DFT results

Crystal & Symmetry & Case & Method & Remark & Result & measured \\
\hline
La-Al compound LaAl6 & P4/nbm, no. 125 & - & PBE+D3(BJ) & - & computed band gap 0.00 eV & - \\
SbBr3 & C2/m, no. 12 & - & GW (G₀W₀@PBEsol) & - & computed band gap 3.22 eV & - \\
mercury zinc tin oxide (HgZnSn2O6) & R3, no. 146 & +2.4% biaxial strain parallel to (0001), zero out-of-plane strain & PBEsol & - & electron band mass 0.09 mₑ & - \\
rutile-type ZrO2 & - & +3.6% biaxial strain parallel to (001), zero out-of-plane strain & HSE06 & - & computed band gap 5.04 eV & unstrained ZrO2 (P21/c): band gap 5.3 eV \\
In2S2Se & P-3m1 & - & LDA & - & near-Fermi-level density of states (DOS, window half-width ≈ 0.2 eV) 0.396 states/eV per atom & - \\
lanthanum yttrium gallium oxide (LaYGa2O6) & P4/mmm, no. 123 & under 2 GPa pressure & r2SCAN & - & atomic volume 11.2 Å^3/atom & - \\
double perovskite TaYBa2O6 & Fm-3m, no. 225 & -1% uniaxial strain parallel to [110] & PET-OMat-S (machine-learned potential) & - & strain energy per atom 0.922 meV per atom; uniaxial tensile stress (negative in compression) -1.911 GPa & - \\
Ag2BC2 & I4/mmm, no. 139 & - & PBE & - & near-Fermi-level density of states (DOS, window half-width ≈ 0.2 eV) 0.361 states/eV per atom & - \\
vanadium tungsten silicide (VW3Si4) & Pmm2, no. 25 & - & PBEsol & - & near-Fermi-level density of states (DOS, window half-width ≈ 0.2 eV) 0.482 states/eV per atom & - \\
Al2GeSiO7 & Cm & - & LDA & - & computed minimum direct energy gap 4.050 eV & - \\
lanthanum vanadium oxide (LaVO3) & Pm-3m, no. 221 & under 2 GPa pressure & PBE & - & atomic volume 11.9 Å^3/atom & LaVO3 (Pm-3m) at ambient pressure: volume 11.96 Å³/atom (diffraction) \\
NaNbSe2 & P63/mmc & - & PET-MAD-S 1.6 (machine-learned potential) & - & atomic volume 20.5 Å^3/atom & volume 20.10 Å³/atom (diffraction) \\
fcc Fe & Fm-3m, no. 225 & - & PBE & not the ground state & incompressibility 213 GPa & bulk modulus 127 GPa (fcc, zero-pressure value from linear pressure fit, synchrotron X-ray diffraction) \\
cadmium tin zinc oxide (CdSnZn2O4) & Imm2, no. 44 & under 2.5 GPa pressure & PBE+D3(BJ) & - & maximum first-shell bond length around oxygen 2.261 Å; volume strain εV -7.325 % & - \\
ordered HfSe1.5Te0.5 & - & two-dimensional crystal, +0.8% in-plane biaxial strain & PET-OMAD-S (machine-learned potential) & - & strain energy per atom 1.003 meV per atom; mean in-plane 2D stress (positive = tensile) 0.491 N/m & - \\
Co-Pt-Mn compound Co2PtMn & Pmmm, no. 47 & - & PBEsol & not the ground state & near-Fermi-level density of states (DOS, window half-width ≈ 0.2 eV) 1.601 states/eV per atom; average electron speed at the Fermi level 2.208 10⁵ m/s; spin polarization around the Fermi energy 3.45 %; maximum local spin moment 1.467 μB; direction-averaged ωp 5.243 eV; direction-averaged ρλ 5.656 10⁻¹⁶ Ω m² & - \\
indium gallium gold antimonide (In2Ga3AuSb6) & P3m1, no. 156 & - & PET-MAD-S 1.6 (machine-learned potential) & - & formation energy from the elements -0.14 eV/atom & - \\
CaF2-type CoSi2 & - & - & PBEsol & - & atomic volume 12.6 Å^3/atom & volume 12.87 Å³/atom (diffraction) \\
molybdenum oxide (MoO3) & - & two-dimensional crystal, -0.8% in-plane biaxial strain & revPBE & - & computed band gap 1.80 eV & - \\
CO2 & P6222, no. 180 & under 12 GPa pressure & r2SCAN & doubtful & orientationally averaged effective hole mass (harmonic average) 1.571 mₑ & - \\
hafnium zirconium niobium nitride (Hf2Zr2NbN5) & R3m, no. 160 & -3% isotropic strain within the (0001) plane & PBE & - & perpendicular strain ε⊥ along the (0001) normal 2.876 % & - \\
rutile RuO2 & - & under 3 GPa pressure & PET-OMAD-S (machine-learned potential) & - & atomic volume 10.2 Å^3/atom & RuO2 (P42/mnm) at ambient pressure: volume 10.45 Å³/atom (diffraction) \\
TiHfSi2C4 & P3m1, no. 156 & -1.5% isotropic strain within the (0001) plane & PBE & - & perpendicular strain ε⊥ along the (0001) normal 0.796 % & - \\
ordered Ta0.5Nb0.5Ru & P4/mmm, no. 123 & - & r2SCAN & - & atomic volume 16.0 Å^3/atom & - \\
Mn-Fe-Al compound MnFe2Al & R-3m, no. 166 & -1% isotropic strain within the (11-20) plane & LDA & - & atomic volume 10.5 Å^3/atom & - \\
PbFCl-type SrFI & - & - & PBEsol & - & lowest zone-center optical phonon frequency (negative if imaginary) 58.53 cm⁻¹; mean clamped-ion dielectric constant 3.673; static refractive index n(0) averaged over directions 1.916; extraordinary minus ordinary refractive index -0.097 & - \\
1T-SnSe2 & P-3m1, no. 164 & - & GW (G₀W₀@LDA) & - & computed band gap 0.78 eV & band gap 1.05 eV (approximate value) \\
SnSi3C2Ge2 & Cm, no. 8 & - & PET-OMat-S (machine-learned potential) & without LO-TO splitting & top zone-centre optical mode 735 cm⁻¹ & - \\
fcc Co & - & - & PBEsol & - & near-Fermi-level density of states (DOS, window half-width ≈ 0.2 eV) 1.139 states/eV per atom; average electron speed at the Fermi level 3.766 10⁵ m/s; spin polarization around the Fermi energy -74.10 %; Hill shear modulus 114.5 GPa; isotropic Young's modulus in the Voigt–Reuss–Hill (VRH) scheme 296.5 GPa; elastic stiffness c12 195.8 GPa & Young's modulus 199.7 GPa (β (fcc), 298 K), C12 160 GPa (298 K); Co (P63/mmc): shear modulus 75 GPa \\
HfZr3O8 & Pmm2 & +1% biaxial strain in the (100) plane & PBEsol & - & atomic volume 11.2 Å^3/atom & - \\
Ag-Ni-Al compound AgNi2Al & F-43m, no. 216 & under 3 GPa pressure & PBEsol & - & near-Fermi-level density of states (DOS, window half-width ≈ 0.2 eV) 0.558 states/eV per atom; average electron speed at the Fermi level 5.745 10⁵ m/s & - \\
Zn-Pt-Ga compound Zn2PtGa & F-43m, no. 216 & - & SevenNet-0 (machine-learned potential) & without LO-TO splitting & top zone-centre optical mode 142 cm⁻¹ & - \\